Crystal  Symmetry  Method  Remark  Result  measured
AgYF4  P4/mmm  vdW-DF-C09  doubtful: it includes the strain energy of another functional's geometry  formation energy from the elements -3.26 eV per atom  -
U3O8  P-62m  HSE06  -  mean atomic volume 14.8 Å³/atom  U3O8 (C222): volume 15.08 Å³/atom (diffraction)